Calculations on B$_{2}$PAs (P3m1) with GW (G0W0@PBE) yield a computed min. direct gap of 3.232 eV.

Calculations on Cd$_{2}$Pb$_{3}$Sn$_{3}$S$_{8}$ (Pmm2) (+1.5% uniaxial strain along [100]) with HSE06 yield a computed min. direct gap of 0.240 eV.

As measured, SrCuSF (P4/nmm) has a band gap of 3.1 eV. With HSEsol, we obtain for SrCuSF (P4/nmm) a computed min. direct gap of 2.950 eV.

With r2SCAN+D3(BJ)-ATM, we obtain for C$_{10}$H$_{6}$N$_{4}$O$_{4}$ (Fmmm) a computed min. direct gap of 2.205 eV.

Calculations on Cs$_{2}$LaYO$_{4}$ (P2/m) with optB88-vdW yield a computed min. direct gap of 2.290 eV.

In the lab, Bi2Se3 (rhombohedral, R-3m) shows a band gap of 0.3 eV (single crystal). Calculations on orthorhombic Bi$_{2}$Se$_{3}$ (Pnma) with PBEsol yield a computed min. direct gap of 0.903 eV.

With HSE06, we obtain for ordered AlP$_{0.8}$Sb$_{0.2}$ (R3m) a computed min. direct gap of 1.457 eV.

With SCAN+rVV10, we obtain for ordered BeZnS$_{0.5}$Te$_{1.5}$ (R3m) a computed min. direct gap of 1.047 eV.

With PBEsol, we obtain for Al7InN8 (P-3m1) a computed min. direct gap of 3.789 eV.

With HSE06, we obtain for Cs2ScCl5 (P4/mmm) a computed min. direct gap of 5.195 eV, a G$_{VRH}$ of 6.19 GPa, a modulus of elasticity (Hill average) of 15.61 GPa, an elastic tensor component C$_{11}$ of 17.72 GPa, an elastic tensor component C$_{12}$ of 1.79 GPa and an elastic tensor component C$_{13}$ of 5.94 GPa.

Calculations on Na$_{2}$Ni$_{3}$O$_{4}$ (Immm) with LDA (remark: doubtful: the gap is so narrow that the bands may be crossed or inverted) yield a computed min. direct gap of 0.034 eV.

With GW (G0W0@r2SCAN), we obtain for a 2D form of ordered GeSe$_{0.5}$Te$_{0.5}$ (-1.5% biaxial strain in its plane) a computed min. direct gap of 0.840 eV.

Calculations on GeBr$_{4}$ (I-42m) (at 6 GPa) with RS-DDH yield a computed min. direct gap of 4.338 eV.

With HSE06+D3, we obtain for C3H3N7O3 (P-1) (-1.6% biaxial strain in the (100) plane) a computed min. direct gap of 4.417 eV, a hole effective mass m$_{h}$* harmonically averaged over directions of 3.912 mₑ, an elastic strain energy of 0.967 meV atom⁻¹ and an average in-plane stress (tensile positive) of -0.466 GPa.

Calculations on HfSiO4 (I41/amd) (+1% uniaxial strain along [001]) with DD-PBE0 yield a computed min. direct gap of 8.435 eV.

With LDA, we obtain for CdWF$_{6}$ (R-3) a computed min. direct gap of 0.781 eV.

As measured, Se (P3221) has a smallest direct gap of 1.95 eV (at an unstated temperature). Calculations on Se (P2$_{1}$) with GW (G0W0@r2SCAN) yield a computed min. direct gap of 0.919 eV.

Measurements on LaGaO3 (Pnma) find a band gap of 4.4 eV. Calculations on LaGaO3 (Pm-3m) with DD-r2SCANH yield a computed min. direct gap of 5.619 eV.

Calculations on Al$_{4}$CO$_{4}$ (Cmc2$_{1}$) (-1% biaxial strain in the (001) plane) with evGW0@PBEsol yield a computed min. direct gap of 6.227 eV.

Calculations on PbSn$_{2}$Te$_{3}$ (P-3m1) with GW (G0W0@HSE06) yield a computed min. direct gap of 0.600 eV.

Calculations on Li$_{2}$CdSiSe$_{2}$Te$_{2}$ (Fmm2) with WC yield a computed min. direct gap of 0.839 eV.

Calculations on C$_{6}$H$_{6}$N$_{2}$O$_{2}$Te (P-1) with r2SCAN+D3(BJ) yield a computed min. direct gap of 2.417 eV.

Calculations on CdPbF6 (R-3) with MN15-L yield a computed min. direct gap of 2.897 eV.

In the lab, Ar (Fm-3m) shows a band gap of 14.15 eV (fcc). With N12-SX, we obtain for fcc Ar (Fm-3m) a computed min. direct gap of 10.14 eV.

Calculations on C$_{14}$H$_{14}$Cl$_{2}$ZnN$_{2}$O (P-1) with rVV10 yield a computed min. direct gap of 1.867 eV.

With HSE06, we obtain for scheelite-type KTcO4 (I41/a) (-1.6% biaxial strain in the (001) plane) a computed min. direct gap of 4.791 eV.

Calculations on Cd4SnSiO8 (P2/m) with GW (G0W0@r2SCAN) yield a computed min. direct gap of 2.046 eV.

With HSE06, we obtain for InAl$_{5}$P$_{2}$As$_{4}$ (P3m1) (-0.5% biaxial strain in the (0001) plane) a computed min. direct gap of 2.054 eV, an optical transition energy (median) of 5.419 eV, an elastic strain energy of 0.729 meV atom⁻¹ and an average in-plane stress (tensile positive) of -0.929 GPa.

Calculations on C$_{4}$H$_{9}$NO$_{3}$ (P2$_{1}$2$_{1}$2$_{1}$) with HSE06+D3 yield a computed min. direct gap of 7.008 eV.

Experiment gives unstrained LuVO4 (I41/amd) a band gap of 3.8 eV (single crystal). Calculations on scheelite-type LuVO$_{4}$ (I4$_{1}$/a) (-0.8% biaxial strain in the (001) plane) with DD-RSH-CAM yield a computed min. direct gap of 5.569 eV.

With mTASK, we obtain for KIBr$_{2}$ (P6$_{3}$/mmc) a computed min. direct gap of 3.097 eV.

Experiment gives unstrained CdTeMoO6 (tetragonal, P-421m) a band gap of 3.59 eV. Calculations on CdTeMoO$_{6}$ (P2$_{1}$2$_{1}$2) (on the lattice of CoTeMoO6) with evGW@r2SCAN yield a computed min. direct gap of 5.139 eV.